Computed values

Formula & Symmetry & System & Functional & Remark & V/N [Å³ per atom] & experiment \\
\hline
NaLaAg2Zn2 & Cm & -1.6% uniaxial strain along [010] & PBE & - & 22.4 & - \\
spinel magnesium cobaltite & - & started as I41/amd & PBE & - & 9.7 & - \\
ordered Sn0.25Ge0.375Si0.375 & Cm & - & PET-OMat-S (machine-learned potential) & - & 25.2 & - \\
La2LuInO6 & R3 & - & PBE & - & 15.7 & - \\
Li2CrNiO4 & Imma & - & PBE+U & - & 8.9 & - \\
Mg2SnSe3 & Immm & - & PBE+D3(BJ) & - & 23.0 & - \\
AlB2Sb3 & Amm2 & - & rVV10 & - & 26.6 & - \\
ordered Ga0.75Al0.25As & P3m1 & +3.6% uniaxial strain along [0001] & LDA & - & 22.7 & - \\
CoB & Pnma & -1.6% biaxial strain in the (001) plane & LDA & - & 7.2 & unstrained CoB (Pnma): volume = 7.86 Å³/atom (diffraction) \\
Hg3SbAs & Cmme & at 1.5 GPa & PET-MAD-S 1.6 (machine-learned potential) & doubtful & 25.6 & - \\
CoNi4Cu5 & P-6m2 & - & PBEsol & doubtful & 10.8 & - \\
Co6PtNi & P-6m2 & +1.6% uniaxial strain along [0001] & EAM (force field) & - & 11.4 & - \\
sodium iodide (NaI) & Fm-3m & -0.5% biaxial strain in the (111) plane & PBEsol & - & 32.7 & unstrained NaI (Fm-3m): volume = 33.90 Å³/atom (diffraction) \\
WCr3O12 & Pm & - & r2SCAN+rVV10 & - & 11.7 & - \\
wurtzite gallium monophosphide & P6_3mc & - & WC & - & 20.6 & GaP (F-43m): volume = 20.24 Å³/atom (diffraction) \\
PbSiCl6 & C2 & +1.2% uniaxial strain along [100] & MACE-MPA-0+D3(BJ) (machine-learned potential) & - & 29.2 & - \\
HAlO2 & Cmc2_1 & - & SevenNet-0+D3(BJ) (machine-learned potential) & - & 7.9 & volume = 8.16 Å³/atom (diffraction) \\
ordered Ta0.5Nb0.5N & Cm & +2.4% uniaxial strain along [001] & LDA & - & 11.2 & - \\
ScYN2 & C2/m & - & PBE & - & 13.2 & - \\
Ga3N2As & Imm2 & - & PBE & - & 15.0 & - \\
BaPbF2I2 & R-3m & - & PBE & - & 34.0 & - \\
anhydrous magnesium chloride (MgCl2) & Pnnm & - & r2SCAN+D3(BJ)-ATM & - & 21.3 & MgCl2 (P-3m1): volume = 22.68 Å³/atom (diffraction) \\
WMo7 & P2/m & -0.8% biaxial strain in the (100) plane & MACE-MPA-0 (machine-learned potential) & - & 15.6 & - \\
tetragonal barium metatitanate & P4mm & +0.5% uniaxial strain along [100] & r2SCAN & - & 13.0 & unstrained BaTiO3 (P4mm): volume = 12.86 Å³/atom (diffraction) \\